Calculated properties

When Ti8Si5Ge3 [P2/m] (+4.5% biaxial strain in the (001) plane) is calculated with PET-MAD-S 1.6 (machine-learned potential), the total energy per atom referenced to zero strain is 26.26 meV per atom and the average in-plane stress (tensile positive) is 5.648 GPa.

We ran PBEsol on Ti8CN3 [P2/m] (+3% uniaxial strain along [010]) and found that its V/N is 12.4 Å3/atom.

When 4H-SrMnO3 [P63/mmc] (+0.8% uniaxial strain along [1-100]) is calculated with PBEsol (remark: not the ground state), the V/N is 11.6 Å3/atom. As measured, unstrained SrMnO3 (P63/mmc) has a volume of 11.64 Å³/atom (diffraction).

When hexagonal close-packed palladium (+6.75% shear strain between [1-100] and [0001]) is calculated with GFN1-xTB (tight binding) (remark: without LO-TO splitting), the ω_max(Γ) is 185 cm-1.

We ran PBEsol+D3(BJ) on MgZn7S6Se2 [P3m1] and found that its directional harmonic mean hole mass ⟨1/mh*⟩⁻¹ is 0.392 m0.

When TiWCo4 [F-43m] is calculated with EAM (force field), the V/N is 12.9 Å3/atom.

When Mo2SeTe3 [Imm2] (+1% biaxial strain in the (010) plane) is calculated with rev-vdW-DF2, the d_max from Te to its first coordination shell is 2.750 Å and the lattice strain perpendicular to the (010) planes is -0.547 %.

We ran PBE on ZrCSi [Fdd2] (at 1.5 GPa) and found that its calculated bandgap energy is 0.00 eV.

We ran PBEsol on Pb3SnSTe3 [P4/mmm] (-0.5% biaxial strain in the (001) plane) and found that its lattice strain perpendicular to the (001) planes is 0.046 %.

We ran AM05 on MnPdCo2Ni4 [Pmm2] and found that its net magnetization is 0.96 μB/atom.

We ran PET-MAD-S 1.6 (machine-learned potential) on WMoS2Te2 [Pm] (remark: doubtful: it includes the strain energy of another functional's geometry) and found that its formation enthalpy is -0.53 eV atom⁻¹.

We ran PBEsol on alumotantite (aluminium tantalate) and found that its V/N is 10.0 Å3/atom. Experiment gives it a volume of 10.06 Å³/atom (diffraction).

We ran RPBE on fluorite-type CoSi2 [Fm-3m] (+1% biaxial strain in the (001) plane) (remark: without LO-TO splitting) and found that its ω_max(Γ) is 327 cm-1.

When Mg3FeSi2O8 [Pmc21] (-1% biaxial strain in the (001) plane) is calculated with r2SCAN, the a-axis lattice constant is 5.956 Å, the unit-cell parameter b is 4.702 Å, the c lattice constant is 10.32 Å, the mass per unit volume is 3.595 g/cm^3, the mean NN distance is 1.748 Å and the shortest Mg nearest-neighbour distance is 2.036 Å.

We ran r2SCAN on ZrGeSi2O8 [C2/m] and found that its V/N is 9.4 Å3/atom.

When CdZnSSe [P3m1] (at 2 GPa) is calculated with PBE, the calculated bandgap energy is 0.73 eV. Experimentally, Cd0.5Zn0.5S0.5Se0.5 (wurtzite, P63mc) has a band gap of 2.43 eV (film, 300 K, optical transmission).

When Pt2CuIn [P4/mmm] is calculated with PBEsol, the orientation-averaged ρλ product is 15.38 10⁻¹⁶ Ω m², the in-plane ρ0 × λ (⊥ c) is 18.44 10⁻¹⁶ Ω m², the ρλ figure of merit for c-axis transport is 11.54 10⁻¹⁶ Ω m², the Voigt-Reuss-Hill Poisson ratio ν_VRH is 0.341, the longitudinal wave speed cL in a polycrystal is 4.334 km s⁻¹ and the polycrystalline transverse sound velocity is 2.131 km s⁻¹.

When Cs2NaCl3 [P-3m1] is calculated with PBEsol, the lowest optical phonon frequency at Γ (imaginary shown as negative) is 43.18 cm-1.

When gallium(III) phosphide (on the lattice of GaAs) is calculated with GW (G0W0@PBE), the calculated bandgap energy is 1.13 eV. Measurements on unstrained GaP (cubic, F-43m) find a band gap of 2.26 eV (300 K).

When Rb2CdHfS4 [P-6m2] is calculated with PBE (remark: doubtful: the average over energy may be far from the value at the Fermi level itself, and can even change the other way), the DOS within ~0.2 eV of EF is 0.445 states/eV per atom.

When a sheet of Mo2S3Se is calculated with HSE06@PBE, the calculated bandgap energy is 2.26 eV.

We ran SCAN on rocksalt strontium telluride and found that its V/N is 37.6 Å3/atom.

When HfNb2MoN4 [Cm] (+1.5% uniaxial strain along [001], other dimensions held) is calculated with PBE, the mean NN distance is 2.199 Å, the shortest Mo nearest-neighbour distance is 2.167 Å and the d_max from Mo to its first coordination shell is 2.210 Å.

We ran GFN1-xTB (tight binding) on SnPbSi6 [R3m] and found that its lowest optical phonon frequency at Γ (imaginary shown as negative) is 26.16 cm-1.

We ran LDA on MgCdZn2O4 [Amm2] (+1.5% shear strain between [001] and [010]) and found that its calculated bandgap energy is 0.61 eV.

When TaWSi4 [C2/m] (+2.4% biaxial strain in the (010) plane) is calculated with PBE, the V/N is 14.6 Å3/atom.

We ran GFN1-xTB (tight binding) on Al2PAs [P3m1] and found that its GH is 32.74 GPa, its Young's modulus (Voigt–Reuss–Hill average) is 84.81 GPa, its c11 is 120.9 GPa, its c12 is 47.53 GPa, its c13 is 38.85 GPa and its c33 is 128.6 GPa.

We ran PBE on K5RbS6 [Amm2] and found that its calculated minimum direct band gap is 1.730 eV.

We ran PBE on SrCaH4 [Pmn21] (on the lattice of BaCaH4) and found that its mean NN distance is 2.424 Å and its mean distance between the strontium site and the 9 closest atoms is 2.646 Å.

We ran revPBE+D3 on MgSn5O6 [P4mm] (-1.2% biaxial strain in the (001) plane) (remark: doubtful: the gap is so narrow that the bands may be inverted) and found that its average electron effective mass is 0.34 m0.

When Cu2SnO3 [Cc] is calculated with PBEsol (remark: doubtful: the gap is so narrow that the bands may be inverted), the average electron effective mass is 2.65 m0.

When nevskite (bismuth monoselenide) (-3% biaxial strain in the (0001) plane) is calculated with PBE+D3(BJ), the lattice strain perpendicular to the (0001) planes is 3.757 %.